First-principles data

MACE-MPA-0 (machine-learned potential) predicts that Ru3NbSi4 (R3, No. 146) has a V/N of 13.7 Å³/atom.
DFT (r2SCAN) predicts that Heusler InCu2Sc has a V/N of 16.1 Å³/atom. In experiments on it, the volume is 16.09 Å³/atom (diffraction).
DFT (r2SCAN) predicts that Y4S2TeSeH4 (C2/m, No. 12) (with the lattice vectors of La4S2TeSeH4) has a mean nearest-neighbour (NN) spacing of 2.580 Å and an average Y-site bond length (3 nearest neighbors) of 2.382 Å.
DFT (PBEsol) gives Ga2Zn2TbSr (P-3m1, No. 164) a V/N of 21.6 Å³/atom.
optB88-vdW predicts that ZnPdZr4 (P4/mmm, No. 123) has a V/N of 20.1 Å³/atom.
DFT (r2SCAN) gives CaBaGeS4 (P21/m, No. 11) a length of lattice vector a of 6.655 Å, a lattice parameter b of 6.760 Å, a c-axis lattice parameter of 8.394 Å, a ρ_calc of 3.492 g/cm3, a mean nearest-neighbour (NN) spacing of 2.418 Å and a lattice parameter β (conventional cell) of 107.7 degrees.
PET-OMAD-S (machine-learned potential) predicts that Pd3In (Pm-3m) (+2% uniaxial strain along [001]) (remark: without LO-TO splitting) has a highest phonon wavenumber at q = 0 (without LO–TO splitting) of 201 cm⁻¹.
hybrid DFT (HSE06) gives La2PtPdP2 (P-6m2) (-1% biaxial strain in the (0001) plane) a V/N of 20.8 Å³/atom.
DFT (r2SCAN) predicts that SnHg2SiP4 (I-4, No. 82) has a theoretical smallest direct gap of 0.781 eV.
HLE16 predicts that VCu2LiSe3S (Cm, No. 8) (remark: doubtful) has a ⟨ε_∞⟩ of 4.700 and a directionally averaged long-wavelength refractive index of 2.168.
r²SCAN+D3(BJ) gives SnZrO4 (I41/amd, No. 141) a V/N of 13.1 Å³/atom.
RS-DDH gives Al5P4Sb (Cm, No. 8) (with the lattice vectors of Ga5P4Sb) a theoretical smallest direct gap of 1.451 eV.
mBEEF predicts that ZnMgRbBO3Br2 (R3, No. 146) has a m_h* (harmonic average over directions) of 3.158 m_0.
r²SCANh predicts that Al2AsSb (P-4m2, No. 115) has a theoretical smallest direct gap of 1.508 eV.
hybrid DFT (HSE06) predicts that AlInTiY (P4mm, No. 99) (with the lattice vectors of YScInAl) has a theoretical band gap E_g of 0.00 eV.
PET-MAD-S 1.6 (machine-learned potential) gives MgScCuP2 (P3m1) (remark: without LO-TO splitting) a highest phonon wavenumber at q = 0 (without LO–TO splitting) of 358 cm⁻¹.